First-principles data

* HfNiP in P-6m2: HSE (remark: without LO-TO splitting) maximum zone-center phonon frequency (no LO-TO splitting) 439 cm-1
* trigonal barium disilicide, +2.4% uniaxial strain along [0001], other dimensions held: GGA-PBEsol calculated band gap 0.00 eV [observed: unstrained BaSi2 (Pnma): band gap = 1.24 eV (diffuse reflectance)]
* W3NbC2Si2 in P3m1: r²SCAN mean density of states in a window of roughly ±0.2 eV centred on EF 0.400 states/eV per atom
* Mg4ZnGa in I422: r²SCAN mean density of states in a window of roughly ±0.2 eV centred on EF 0.365 states/eV per atom
* AgPbSeI in R3m, on the lattice of NaPbSeI: r²SCAN+SOC calculated direct band gap 1.469 eV
* Cs2SCl6 in Fm-3m: GGA-PBEsol (remark: without LO-TO splitting) maximum zone-center phonon frequency (no LO-TO splitting) 345 cm-1
* Au2HgSiS3Te in Cm, +2.25% biaxial strain in the (001) plane: B3PW91 V/N 27.8 Å³/atom
* BaSrFe2S6 in Fm-3m: GGA-PBEsol incompressibility 74 GPa
* MgAcSnBr in R-3m: rVV10 electron band mass 0.47 mₑ
* BeAg2SiS4 in I-4: GGA-PBEsol elastic Debye temperature θD 305.4 K
* ScRhSe in F-43m: SCAN+rVV10 calculated band gap 0.00 eV
* TiNbMoRu in F-43m: SevenNet-l3i5 (machine-learned potential) incompressibility 208 GPa
* Ag4SiGeSe2S4 in Cm: GGA-PBEsol mean density of states in a window of roughly ±0.4 eV centred on EF 0.103 states/eV per atom, max. Γ phonon freq. (computed cell) 539.7 cm-1, ΔE_mix vs. Cm Ag4SiGeSe6 and Cm Ag4SiGeS6 -14.28 meV per atom
* AlB4N5 in R3m, -1% biaxial strain in the (0001) plane: GFN1-xTB (tight binding) elastic strain energy 3.129 meV per atom, mean in-plane normal stress in the tension-positive convention -7.368 GPa
* SrCaCdAsSb in Cmc21, -1% uniaxial strain along [100]: r²SCAN elastic strain energy 0.733 meV per atom, uniaxial stress (tension positive) -0.799 GPa
* Rb2AcYS4 in P2/m, on the lattice of Rb2AcYSe4: TPSSh calculated band gap 3.46 eV